With PBE+SOC, we obtain for CSi3 in C2, monoclinic (remark: doubtful: it includes the strain energy of another functional's geometry) an E_form of 0.39 eV per atom.
Calculations on MoWN2 in P-6m2, hexagonal (P-6m2-type order, 6% pairs of dissimilar atoms) with DFT (r2SCAN) yield an E_form of -0.37 eV per atom.
Calculations on Ni4SiTi3 in Pm, monoclinic with DFT (PBE) (remark: doubtful: it includes the strain energy of another functional's geometry) yield an E_form of -0.47 eV per atom.
With SCAN, we obtain for Sn5S4Se in Immm (remark: doubtful: it includes the strain energy of another functional's geometry) an E_form of -0.36 eV per atom.
Calculations on SnSi2CGe2 in I-4m2, tetragonal with DFT (r2SCAN) yield an E_form of 0.43 eV per atom.
Calculations on WReSnSe6 in Cm, monoclinic with PBE+D3(BJ) yield an E_form of -0.21 eV per atom.
Calculations on LuRe6Sn6 in P6/mmm, hexagonal with PET-OMat-S (machine-learned potential) yield an E_form of 0.25 eV per atom.
With DFT (LDA), we obtain for Hg4S3Te in I-42m (Fmm2 order) an E_form of -0.23 eV per atom.
Calculations on RuCo2NiSi8 in R3m, rhombohedral with DFT (PBEsol) (remark: doubtful: it includes the strain energy of another functional's geometry) yield an E_form of -0.47 eV per atom.
Calculations on SbNbSe4 in Cmmm, orthorhombic with RPBE (remark: doubtful: it includes the strain energy of another functional's geometry) yield an E_form of -0.25 eV per atom.
In experiments on CdAl2O4 (Fd-3m), the formation enthalpy is -1917 kJ/mol (298 K, Kubaschewski's thermochemical tables). With SevenNet-0+D3(BJ) (machine-learned potential), we obtain for spinel cadmium aluminum oxide in Fd-3m, cubic an E_form of -2.53 eV per atom.
Calculations on rhombohedral perovskite BiAlO3 with DFT (LDA) yield an E_form of -2.52 eV per atom.
Calculations on As2FeAlO6 in Pmm2, orthorhombic with vdW-DF-C09 (remark: doubtful: it includes the strain energy of another functional's geometry) yield an E_form of -1.50 eV per atom.
As measured, ZrN (Fm-3m) has a formation enthalpy of -87 kcal/mol (298 K). With DFT (PBE), we obtain for cubic zirconium mononitride an E_form of -1.76 eV per atom.
With DFT (PBEsol), we obtain for Li2Mg3As2Te in P4/mmm, tetragonal (remark: doubtful: it includes the strain energy of another functional's geometry) an E_form of -0.58 eV per atom.
Calculations on LiBiSn2O6 in P4/mmm, tetragonal with SevenNet-0+D3(BJ) (machine-learned potential) yield an E_form of -1.51 eV per atom.
With DFT (LDA), we obtain for ZrSi2N4 in Pm, monoclinic (remark: doubtful: it includes the strain energy of another functional's geometry) an E_form of -1.34 eV per atom.
With DFT (r2SCAN), we obtain for SrCdO2 in P4/mmm, tetragonal (remark: doubtful: it includes the strain energy of another functional's geometry) an E_form of -2.09 eV per atom.
Calculations on titanium orthosilicate in I41md, tetragonal with DFT (r2SCAN) (remark: doubtful: it includes the strain energy of another functional's geometry) yield an E_form of -3.05 eV per atom.
With DFT (r2SCAN), we obtain for InAl5As2Sb4 in P3m1, trigonal an E_form of -0.33 eV per atom.
Calculations on TaNbO4 in Cmmm, orthorhombic with RPBE (remark: doubtful: it includes the strain energy of another functional's geometry) yield an E_form of -2.30 eV per atom.
Calculations on PbZnSe2 in P-6m2, hexagonal with rVV10 yield an E_form of -0.37 eV per atom.
With DFT (PBE), we obtain for La2TiCoS6 in Fm-3m, cubic (remark: doubtful: it includes the strain energy of another functional's geometry) an E_form of -1.35 eV per atom.
Calculations on Re2MoO9 in Cmmm with PW91 yield an E_form of -1.85 eV per atom.